DFT results

HSE06 predicts that tricarbon disulfide [Cmce] has a theoretical least direct gap of 2.51 eV.

r²SCAN gives a (101) slab of germanium(IV) oxide [Fdd2] a surface energy of 0.17 J/m2.

HSE06 gives CaLaCrTiO6 [Cm] a theoretical least direct gap of 3.77 eV and a theoretical band gap with spin-orbit coupling of 3.59 eV.

r²SCAN gives Sc2GeTe [R-3m] a bulk modulus of 72 GPa.

HSE06 gives magnesium tetraphosphide [P21/c] a theoretical least direct gap of 1.32 eV.

r²SCAN predicts that Ca2GaIrO6 [P21/c] has a largest atomic moment of 0.78 μB, a magnetisation of 0.00 T and a lead of parallel spins over the best other order of -16 meV per magnetic atom.

r²SCAN gives the (10-1) surface of MnNiSi2 [P21] a work function of 5.00 eV.

r²SCAN gives Sc2Co3Si5 [Ibam] an energy of formation of -0.67 eV/atom.

r²SCAN predicts that SrCuP [P63/mmc] has an energy of formation of -0.96 eV/atom.

r²SCAN gives chromous orthosilicate [Fddd] a volume of 10.9 Å³/atom. Experiment gives it a volume of 10.89 Å³/atom (diffraction).

r²SCAN predicts that Au4Cd [I4/m] has a volume of 17.9 Å³/atom.

r2SCAN+rVV10 predicts that Ti2TaCo [P4/mmm] has a net moment of 0.18 μB/atom.

r²SCAN predicts that a (20-23) slab of VCrB4 [P6/mmm] has a surface energy of 2.62 J/m2.

r2SCAN+rVV10 gives arsenopyrite-type RuSbTe [P21/c] a shear modulus of 80 GPa and a Young's modulus of 196 GPa.

r²SCAN predicts that the (210) surface of zinc-blende GeSi [F-43m] has an ionization energy of 4.83 eV.

AMSET without the carriers' screening of phonons (r2SCAN's bands fitted to HSE06's, with spin-orbit coupling) predicts that Hf3GeO8 [I-42m] has a mobility of electrons at 900 K by AMSET of 1 cm²/(V s), a peak power factor with electrons at 900 K by AMSET of 3.9 μW/(cm K²), a Seebeck coefficient with 10¹⁹ electrons per cm³ at 900 K by AMSET of -593 μV/K, a peak figure of merit with electrons at 900 K for an assumed lattice of 0.32, a mobility of electrons at 900 K by AMSET along the second-best axis of 1 cm²/(V s) and a rate at which polar phonons scatter electrons in the pure crystal at 900 K of 956.2 per ps.

phonons alone in r2SCAN, at 300 K predicts that La3Ag2Zn2Si4 [Immm] has a mean free path of electrons at 300 K in r2SCAN of 4.8 nm.

r²SCAN gives SrPd4As2 [P42/mnm] a net moment of 0.00 μB/atom.

G0W0 from r2SCAN gives ThTa2O7 [C2/m] (remark: or more) an electron mass by G0W0, in the heaviest direction of 50 mₑ.

r²SCAN predicts that La4Ge2I3 [P-3m1] has a product of λ and the phonons' mean square energy in r2SCAN of 45 meV² and a logarithmic mean energy of the phonons that couple in r2SCAN of 11.1 meV.

r2SCAN+rVV10 predicts that MgNiIn4 [P4/mmm] has a shear modulus of 27 GPa and a Young's modulus of 70 GPa.

r²SCAN predicts that CaMnSe2 [R-3m] has a volume of 23.0 Å³/atom.

r²SCAN predicts that Sc3Al5O12 [R-3] (remark: without LO-TO splitting) has a top optical phonon of 764 cm-1.

r2SCAN+U, with HSE06's ε∞ predicts that CuMo2O7 [P2/c] has a static permittivity of 10.4.

strained cells' stresses (r2SCAN+rVV10) gives HgZn2Te3 [Cc] a longitudinal modulus, as AMSET was given it of 77 GPa.

r2SCAN+U predicts that BaCu8Mg2V6O26 [Pm] has a net moment of 0.00 μB/atom.

r2SCAN+rVV10 predicts that NiIr3 [I4/mmm] has a shear modulus of 182 GPa and a Young's modulus of 463 GPa.

r²SCAN gives Ca3RuO6 [R-3] a theoretical band gap of 0.00 eV.

HSE06 gives brannerite-type magnesium metavanadate [C2/m] a theoretical band gap of 4.16 eV.

r2SCAN, with independent particles predicts that C15 HfCo2 has a film's extinction coefficient k at 365 nm of 3.38 and a film's refractive index n at 365 nm of 2.27.

vdW-DF3-opt2 gives InGeSe [R-3m] a theoretical excess of a free layer's least direct gap over its band gap of 0.00 eV, a depth of a free layer's highest filled level below the vacuum's of 5.69 eV, a step in the vacuum level across a free layer of 0.00 eV, a theoretical excess of a free layer's band gap over the crystal's of 0.65 eV and a net moment of a free layer of 0 μB per nm².

r2SCAN+rVV10 predicts that MoIn4 [Im-3m] has a net moment of 0.00 μB/atom.